We ran MACE-MPA-0 (machine-learned potential) on monoclinic BaSc2ZrO6 [P21/c] and found that its lowest ω_opt(Γ) (< 0 if imaginary) is -79.16 cm^-1. When awaruite (Ni3Fe) (-4.5% biaxial strain in the (001) plane) is calculated with DFT (LDA), the net spin moment is 1.16 μ_B/atom. Measurements on unstrained Ni3Fe (Cu3Au type, Pm-3m) find a saturation moment per atom of 1.2 μB (0 K, ordered state). We ran DFT (LDA) on FeMn7C2 [P4/mmm] (remark: doubtful) and found that its D_calc is 7.862 g/cm^3, its average nearest-neighbor distance ⟨d_NN⟩ is 1.978 Å, its lattice constant a is 5.187 Å, its lattice constant c is 3.645 Å and its average distance from the Fe site to its 2 nearest neighbors is 1.823 Å. When a 2D slab of ordered In0.5Ga0.5S (+0.5% uniaxial strain along a shortest lattice vector) is calculated with GLLB-SC (remark: doubtful), the hole conductivity effective mass (directional harmonic mean) is 3.707 m_0. When orthorhombic WO3 [Cmcm] is calculated with GW (G0W0 from PBE), the computed minimum vertical band gap is 2.441 eV. As measured, WO3 (P21/c) has a smallest direct gap of 3.5 eV (direct optical gap, photoelectrochemical). When orthorhombic EuMoC4 [Pbam] is calculated with PBE+U, the heat of formation is 0.48 eV atom⁻¹. When rhombohedral CdMnTi2O6 [R3] is calculated with DFT (r2SCAN), the largest on-site spin moment is 4.470 μ_B. When β-quartz SiO2 (-2.4% biaxial strain in the (0001) plane, other dimensions held) is calculated with DFT (PBE), the conduction-band effective mass is 0.54 m_0. Measurements on SiO2 (amorphous) find an electron mass of 0.5 m_e (film, tunnelling effective mass, thermally grown thin oxide, Fowler-Nordheim tunnelling). When cubic LaSnAlTiO6 [F-43m] is calculated with DFT (PBEsol), the lattice constant a is 7.679 Å, the D_calc is 6.284 g/cm^3, the average nearest-neighbor distance ⟨d_NN⟩ is 2.065 Å, the distance from tin to the closest atom in its first coordination shell is 2.715 Å and the longest Sn–X distance (X = first-shell neighbor) is 2.715 Å. We ran DFT (PBE) on rocksalt LaAs [Fm-3m] (+1.5% biaxial strain in the (001) plane) (remark: without LO-TO splitting) and found that its top zone-centre optical mode is 130 cm^-1. When hexagonal LiMg2 [P63/mmc] is calculated with WC (remark: doubtful: it includes the strain energy of another functional's geometry), the structural energy difference relative to the P-3m1 form is -20.06 meV per atom. We ran SCAN on orthorhombic MnFePtNi [Pmmm] (+4.5% shear strain between [100] and [010]) and found that its net spin moment is 0.00 μ_B/atom. We ran DFT (PBEsol) on rhombohedral Ti3Nb2CN4 [R3m] (+1% uniaxial strain along [0001]) and found that its lattice constant a is 3.008 Å, its lattice constant c is 38.08 Å, its D_calc is 6.635 g/cm^3, its average nearest-neighbor distance ⟨d_NN⟩ is 2.139 Å, its distance from nitrogen to the closest atom in its first coordination shell is 2.096 Å and its longest N–X distance (X = first-shell neighbor) is 2.199 Å. When CsCl-type AuZn is calculated with DFT (PBE), the volume is 16.2 Å^3/atom. As measured, AuZn (Pm-3m) has a volume of 15.48 Å³/atom (diffraction). We ran hybrid DFT (HSE06) on orthorhombic ordered Hf0.5Zr0.25Ti0.25O2 [C222] (+1.5% biaxial strain in the (001) plane, other dimensions held) and found that its computed band-gap energy is 4.57 eV. We ran PET-OMat-S (machine-learned potential) on hexagonal Ta5P6 [P63/mcm] and found that its C44 is 88.38 GPa. We ran r2SCAN+rVV10 on AgIn3 [Immm] (remark: doubtful: it includes the strain energy of another functional's geometry) and found that its heat of formation is 0.03 eV atom⁻¹. When SrPbTi2O6 [P4mm] is calculated with PBE+U (remark: doubtful), the conduction-band effective mass is 0.73 m_0. We ran DFT (PBEsol) on pyrite-type MgTe2 [Pa-3] (-1.5% biaxial strain in the (111) plane) (remark: doubtful) and found that its hole conductivity effective mass (directional harmonic mean) is 0.480 m_0. We ran SevenNet-0 (machine-learned potential) on orthorhombic MnCu3 [Cmmm] (remark: not the ground state) and found that its bulk modulus B is 75 GPa. When B1 TiC (+2% biaxial strain in the (111) plane) is calculated with PET-OMat-S (machine-learned potential), the volume is 10.5 Å^3/atom. In the lab, unstrained TiC (Fm-3m) shows a volume of 10.13 Å³/atom (diffraction). We ran DFT (PBEsol) on trigonal ordered GaP0.5As0.5 [P3m1] and found that its lattice constant a is 3.911 Å, its lattice constant c is 12.90 Å, its D_calc is 4.769 g/cm^3 and its average nearest-neighbor distance ⟨d_NN⟩ is 2.388 Å. When rhombohedral Fe3GaO6 [R3] (-0.5% biaxial strain in the (0001) plane) is calculated with DFT (PBE), the (0001) out-of-plane strain is 0.425 %. When W3ReSe6Te2 [Pmm2] is calculated with PBE+D3(BJ), the computed band-gap energy is 0.00 eV.